Formula  Symmetry  Case  Theory  Remark  Result  lab value
Cd4SeTe3  Pmm2  (100) in-plane biaxial strain of -1.5%  PET-OMat-S+D3(BJ) (machine-learned potential)  -  energy relative to the unstrained cell 2.836 meV/atom; mean in-plane stress, positive in tension -0.930 GPa  -
TaN  P63/mmc  -  LDA  -  volume 10.4 Å³ per atom  volume = 9.89 Å³/atom (diffraction)
BiSbSeTe2  -  sheet, +1% biaxial strain in its plane  PET-MAD-S 1.6 (machine-learned potential)  -  lowest optical phonon at the zone centre (negative if imaginary) 36.44 cm⁻¹  -
NiSi  P213  on the lattice of IrSi  vdW-DF-C09  -  calculated band gap 0.00 eV  unstrained NiSi (Pnma): band gap = 0 eV (metallic, no gap)
MoAg  P-6m2  -  MACE-MPA-0 (machine-learned potential)  -  shear modulus (Hill average) 25.04 GPa; Young's modulus (Hill average) 71.21 GPa; elastic constant C11 198.4 GPa; elastic constant C12 185.0 GPa; elastic constant C13 86.26 GPa; elastic constant C33 260.5 GPa  -
Sn2SSe3  Pm  uniaxial strain ∥ [001]: +2.4%  HSE06  doubtful: the k-points may have missed a band edge, or a crossing of bands  calculated band gap 1.13 eV  -
Hf3Pt  P63/mmc  at 5 GPa  PBE  -  volume 19.2 Å³ per atom  -
Ni3GeSi2  Pm  uniaxial strain ∥ [001]: -1%  r2SCAN  -  lattice constant a 5.694 Å; lattice constant b 3.167 Å; lattice constant c 7.908 Å; density 7.104 g/cm³; mean distance to the nearest neighbour 2.327 Å; shortest distance from Ni to its first shell of neighbours 2.295 Å  -
wurtzite AlSb  P63mc  (10-10) in-plane biaxial strain of +2%  PBE  -  lowest optical phonon at the zone centre (negative if imaginary) 49.78 cm⁻¹  -
AlYO3  P3m1  -  PBEsol  -  bulk modulus 102 GPa  AlYO3 (Pnma): bulk modulus = 192 GPa (isothermal equation of state from diffraction to 8.8 GPa)
ScZnAlO4  R3m  (0001) in-plane biaxial strain of -2%  revTPSS  -  calculated band gap 3.21 eV  -
CsRbFCl  P4mm  -  SevenNet-l3i5 (machine-learned potential)  -  bulk modulus 12 GPa  -
Sr2STe  R-3m  -  PBEsol  -  volume 31.1 Å³ per atom  -
InGa2ScN4  P3m1  uniaxial strain ∥ [0001]: -1%  HSEsol  -  calculated band gap 2.25 eV  -
Pb2ScNbO6  Pmm2  -  rev-vdW-DF2  doubtful  hole mass (harmonic mean over directions) 0.576 m_e  -
2H-ZnS  -  ε_biax = +1.5% in the (10-10) plane, all other strains zero  PBEsol  -  hole mass (harmonic mean over directions) 0.443 m_e; energy relative to the unstrained cell 4.334 meV/atom; mean in-plane stress, positive in tension 2.602 GPa  unstrained ZnS (P63mc): hole mass = 1.4 m_e (along c, top)
SiGe  I-4m2  -  PBEsol  -  lattice constant a 4.919 Å; lattice constant c 2.751 Å; density 5.025 g/cm³; mean distance to the nearest neighbour 2.554 Å  -
InGaAl5As7  Cm  -  PET-OMat-S (machine-learned potential)  -  energy of formation -0.42 eV per atom  -
Co6ZrSiGe5  P6mm  (0001) in-plane biaxial strain of +3%  PBEsol  -  volume 13.2 Å³ per atom  -
8H-SiC  P63mc  -0.75% uniaxial strain along [11-20]  HSE06  -  calculated band gap 2.61 eV  unstrained SiC (8H, P63mc): band gap = 2.86 eV (indirect, exciton gap)
Mg2Sn3O8  P63mc  -  PBE  -  hole mass (harmonic mean over directions) 3.154 m_e  -
TiMo3S4Se4  Pmm2  (010) in-plane biaxial strain of +3%  LDA  doubtful: the average over energy may be far from the value at the Fermi level itself, and can even change the other way  density of states within about 0.4 eV of the Fermi level 0.344 states/eV per atom  -
Ru4GeSi3  R3  (0001) in-plane biaxial strain of +1.5%  r2SCAN  -  strain normal to the (0001) plane -0.856 %  -
LiCuClBr  R3m  -  LDA  -  calculated smallest direct gap 1.194 eV  -